Compound, Space group, System, Theory, Volume [Å³/atom], expt.
Ca₄LaB₃O₁₀, Cm, 2.5 GPa, PBEsol, 12, Ca4LaB3O10 (Cm) at ambient pressure: volume = 13.01 Å³/atom (diffraction)
BaPb₂Te₃, P3̄m1, -, PBEsol, 36, -
Sc2B2AlN5, R3m, -, PBEsol, 8, -
In₂Ga₂S₃Se, Cm, +2% (100) biaxial strain, HSE06+D3(BJ), 24, -
Sc₃SbSe₂Te₄, R3m, -, rVV10, 30, -
L12 TiIr3, Pm-3m, at 5 GPa, r²SCAN, 14, TiIr3 (Pm-3m) at ambient pressure: volume = 14.36 Å³/atom (diffraction)
MgAg₂GeSe₄, I4̄, -, B1WC, 25, -
SrSnN₂, I4̄2d, -, r²SCAN, 17, -
Sc₂AlF₉, P3̄m1, -1.6% (0001) biaxial strain, PBEsol, 14, -
SrMg₂TeO₆, R3̄, -, LDA, 12, -
BaAs₂Bi, C2/m, -, PBEsol, 30, -
ScHf₃Ti₂, Amm2, -, HSE06, 21, -